| Compound | Symmetry | Case | Method | Result | experimental value |
|---|---|---|---|---|---|
| Al3Ga2As4Sb(11-20) surface | R3m | film 8.2 angstroms in thickness | PET-OMat-S (machine-learned potential) | E_surf 0.58 J m⁻² | - |
| bcc indium | - | - | PBE | computed E_gap 0.00 eV | In (phase not stated): band gap 0 eV (a metal, no gap) |
| AuH4CoO4 | P-1 | - | HSE06 | highest spin magnetic moment among all atomic sites 2.056 μB | - |
| MgPbSSe(11-20) surface | R3m | film 6.0 angstroms in thickness | HSE06@PBE | computed E_gap 1.50 eV | - |
| CuScAsCl | R3m | sheet, 3 layers | PBE+D3(BJ) | average nearest-neighbor distance 2.460 angstrom; vertical distance between the top and bottom atoms 17.94 angstrom; avg. interlayer spacing 6.984 angstrom | - |
| ordered Hf0.5Zr0.5O2 | Pmmn | neutral antisite Hf on the Zr sublattice, 48-atom supercell, referenced to the pure elements | SevenNet-0 (machine-learned potential) | ΔE_f -0.62 eV | - |
| Lu2RbCsSe4(010) surface | C2/m | film 10.4 angstroms in thickness | PBE | E_surf 0.45 J m⁻² | - |
| baddeleyite (zirconia) | - | (001) face, film 5.2 angstroms in thickness | PET-OMAD-S (machine-learned potential) | E_surf 1.32 J m⁻² | ZrO2 (monoclinic, P21/c): mean surface energy 2.9 J/m² (surface enthalpy, hydrated surface, averaged over facets, calorimetry on nanoparticles) |
| antiferrodistortive strontium titanate(100) surface | - | film 5.6 angstroms in thickness | PBE | computed E_gap 3.10 eV | bulk SrTiO3 (perovskite, I4/mcm): band gap 3.26 eV (single crystal, 3 K, optical absorption) |
| WMoTe4 | P-6m2 | neutral Te vacancy (next to 3 Mo), 24-atom cell, from the pure elements | rev-vdW-DF2 | ΔE_f 2.89 eV | - |
| In3PAs2 | P3m1 | (11-20) surface, 8.5 Å film | PBEsol | E_vac − E_CBM 4.05 eV | - |
| GeSiCSn(11-20) surface | P3m1 | film 3.7 angstroms in thickness | PBE | E_surf 0.73 J m⁻² | - |